DFT results

HSE06 run on Ni2CuAl3 (P-3m1) finished: lowest zone-centre optic mode frequency (negative when imaginary) = 119.7 cm^-1
PET-OMat-S+D3(BJ) (machine-learned potential) run on trigonal In2ScN3 (P-3m1, no. 164), under biaxial strain of -1.5% in the (0001) plane, other dimensions fixed finished: energy difference ΔE with respect to the unstrained lattice = 8.115 meV atom⁻¹, average in-plane stress (tensile positive) = -7.330 GPa
r2SCANh run on tetragonal GaInAg2Te4 (I-4, no. 82), at 8 gigapascals finished: theoretical energy band gap = 1.6 eV [expt.: AgGa0.5In0.5Te2 (alloy, I-42d): band gap 1.12 eV (film, 295 K, optical absorption edge)]
r2SCAN run on orthorhombic AlGaNP (Pmc21, no. 26) finished: distance from aluminum to the furthest atom in its first coordination sphere = 1.899 angstrom